First-principles data

crystal & space group & case & theory & result \\
\hline
rhombohedral BaCO3 & R3m & (01-15) slab & r2SCAN+rVV10 & surface energy 0.63 J/m^2 \\
rhombohedral Al3VO6 & R3 & (01-12) slab & r2SCAN & surface energy 1.67 J/m^2 \\
trigonal Cu2InGaO4 & P-3m1 & - & r2SCAN & compression modulus 152 GPa \\
LiBa8Mg2MnMo4O24 & I4/mmm & - & r2SCAN+U & E_f -2.76 eV per atom \\
Li4HgCdSn2S8 & P1 & - & r2SCAN+rVV10 & ΔE vs. competing phases 39 meV atom⁻¹ \\
Ca(BF4)2 & I-4m2 & pH: 7 & a Pourbaix diagram (r2SCAN, with tabulated energies of ions and oxides) & aqueous decomposition free energy ΔG_pbx at 1.23 V and pH 7 0.46 eV per atom; proportion of atoms other than O and H forming aqueous or gaseous species at 1.23 V and pH 7 100 %; PBR based on oxygen-containing solid products (pH 7, 1.23 V) 0.0 \\
Ni2Co3O8 & C2/m & - & r2SCAN & magnetization M 0.00 μB per atom \\
Eu4Hf13N21 & P3 & - & r2SCAN & ρ 10.05 g cm⁻³; ΔE vs. competing phases 133 meV atom⁻¹; cohesive energy (E_coh) 6.74 eV per atom; DOS(EF) 0.37 per eV per atom \\
triclinic Sc18Hf4Zn41 & P1 & - & r2SCAN & atomic volume 17.1 Å^3/atom \\
Ag2GaBO4 & I-4 & neutral O vacancy & r2SCAN & ΔM_tot per vacancy 0.00 μ_B \\
monoclinic LaZr3N5 & P2/m & - & r2SCAN & magnetization M 0.00 μB per atom \\
triclinic In2Ga3AlAs6 & P1 & - & HSE06 & computed band gap Eg 1.27 eV \\
monoclinic Ti4Os5Ge & C2/m & (010) slab & r2SCAN & surface energy 2.95 J/m^2 \\
monoclinic LiCaZnSiC6 & Cm & - & r2SCAN & ρ 2.73 g cm⁻³; cohesive energy (E_coh) 5.71 eV per atom; DOS(EF) 0.172 per eV per atom \\
tetragonal Zn7TlAlGe7As16 & P-4 & - & HSE06 & magnetization M 0.00 μB per atom \\
trigonal GaSCl & P3m1 & - & r2SCAN+rVV10 & compression modulus 30 GPa \\
Ba15LaAcSn15O48 & P1 & - & B3LYP & ρ 6.95 g cm⁻³; ΔE vs. competing phases 29 meV atom⁻¹ \\
trigonal Be8Hf9Te8 & P-3m1 & - & r2SCAN+rVV10 & magnetization M 0.00 μB per atom \\
LaTi3NbN5 & Pmmn & (103) surface & r2SCAN & surface energy 1.22 J/m^2 \\
orthorhombic Nb2AuN & Cmcm & - & r2SCAN & magnetization M 0.00 μB per atom \\
cubic InAs & F-43m & - & HSEsol & magnetization M 0.00 μB per atom \\
orthorhombic ZrTi3Si4 & Pmmn & - & r2SCAN & ρ 4.64 g cm⁻³; ΔE vs. competing phases 27 meV atom⁻¹; cohesive energy (E_coh) 5.62 eV per atom; DOS(EF) 0.31 per eV per atom \\
cubic Ta6FeIr & Pm-3 & (100) slab & r2SCAN & surface energy 2.97 J/m^2 \\
SrNb2Se4 & P21/m & - & HSE06 & computed band gap Eg 0.00 eV \\
orthorhombic Ca2OSe & Pmmm & - & r2SCAN & compression modulus 68 GPa \\
cubic LaPt4In & F-43m & face: (1 0 0) & a learned potential, on slabs that it relaxed and DFT didn't & area-weighted surface energy of the Wulff shape (MLIP-relaxed slabs, no DFT relaxation) 1.80 J/m^2; surface area share of the dominant form in the equilibrium morphology (slabs relaxed by ML potential, not DFT) 35 %; equilibrium crystal shape (ECS) flatness (slabs relaxed by ML potential, not DFT) 1; elongation of the Wulff construction from slabs optimized with a machine learning interatomic potential but not with DFT 1; equilibrium morphology sphericity (slabs optimised by ML potential, not by DFT) 0.98; A({100})/A_total in the Wulff construction (slabs relaxed by MLIP only, not DFT) 17 % \\
cubic Sn & Ia-3 & - & PBEsol & magnetization M 0.00 μB per atom \\
trigonal Au2AlO2 & P-3m1 & (10-10) slab & r2SCAN & surface energy 1.10 J/m^2 \\
tetragonal Ta8W11SnBi & P4mm & - & r2SCAN & ρ 16.86 g cm⁻³; cohesive energy (E_coh) 7.53 eV per atom; DOS(EF) 0.45 per eV per atom \\
rhombohedral Y15AuTi15MoO56 & R-3m & - & r2SCAN & atomic volume 11.8 Å^3/atom \\
hexagonal GdO & P63/mmc & - & r2SCAN+rVV10 & computed band gap Eg 0.00 eV \\
Cs20IrAs3S16F8 & Amm2 & - & HSEsol & computed band gap Eg 1.84 eV \\